How well do first-principles methods describe C6H6ClNO2 (P21/c)?

Volume
- experiment: 11.17 Å³/atom (298 K, diffraction)
- calculated, r2SCAN+rVV10: 10.21 Å³/atom